Sc3RuC4 in Immm, (100) surface, 4.9 Å film by r²SCAN+D3(BJ)-ATM -> DOS near E_F (about ±0.2 eV) 0.668 states/eV per atom
BiSbSeS2, 2D form by PBEsol+D3(BJ) (remark: doubtful: it includes the strain energy of another functional's geometry) -> formation enthalpy -0.27 eV per atom
InGaN2 in #115 by GFN1-xTB (tight binding) -> Voigt–Reuss–Hill shear modulus 39.79 GPa, Young's modulus (Voigt–Reuss–Hill average) 103.7 GPa, energy of mixing ΔE_mix (reference states: InN and GaN, both in space group F-43m) -63.43 meV per atom, VRH Poisson's ratio 0.302, isotropic aggregate V_P 4.860 km s⁻¹, polycrystalline shear wave velocity 2.586 km s⁻¹
La2BiAlO6 in R-3 by PBE -> volume 14.1 Å3/atom
Ni4TiSiO8 in F-43m by PBE+U -> net spin moment 0.57 μ_B/atom
SnGeO4 in #18, (010)-oriented surface, 7.7 Å film by PBE -> IP 7.37 eV
Ti3Pb in #194, (0001)-oriented surface, 7.1 Å film by PBE -> DOS near E_F (about ±0.2 eV) 1.961 states/eV per atom
In2SeS in #31 by PET-OMat-S (machine-learned potential) -> minimum optical phonon frequency ω_min at the Γ point (imaginary modes negative) 35.30 cm⁻¹
geikielite (MgTiO3) in #148, (0001)-oriented surface, 4.6 Å film by PBEsol -> computed direct gap E_g,dir 3.457 eV [experimental value: bulk MgTiO3 (geikielite, R-3): band gap = 3.7 eV]
GeSi2N4 in #11, (010)-oriented surface, 7.4 Å film by PBEsol -> average nearest-neighbor distance 1.716 Å, height difference between the highest and lowest nuclei in the film 6.550 Å, smallest interatomic separation 1.615 Å
In3GaAl4O12 in R3 by AM05 -> electron band mass 0.30 m_e
NaLi2Sc3N3Cl3 in #8 by PBEsol -> a 5.757 Å, b lattice parameter 9.972 Å, length of lattice vector c 6.424 Å, ρ_calc 3.020 g/cm³, average nearest-neighbor distance 2.281 Å, β (conventional cell) 107.4 °
MgAl in #166 by rev-vdW-DF2 -> DOS near E_F (about ±0.4 eV) 0.407 states/eV per atom, Voigt–Reuss–Hill shear modulus 23.71 GPa, Young's modulus (Voigt–Reuss–Hill average) 60.91 GPa, elastic stiffness coefficient c11 70.57 GPa, elastic stiffness coefficient c12 28.66 GPa, elastic stiffness coefficient c13 34.15 GPa
Ru3Co4 in C2/m, (100) surface, 8.2 Å film by LDA -> average nearest-neighbor distance 2.399 Å, height difference between the highest and lowest nuclei in the film 7.372 Å, smallest interatomic separation 2.357 Å
LiPN2 in #122 by PET-OMat-S+D3(BJ) (machine-learned potential) -> volume 9.1 Å3/atom [experimental value: volume = 9.31 Å³/atom (diffraction)]
beta-MgPd3, neutral vacancy on the palladium sublattice (V_Pd), 32-atom cell, Pd-rich by PBEsol -> ΔE_f 1.52 eV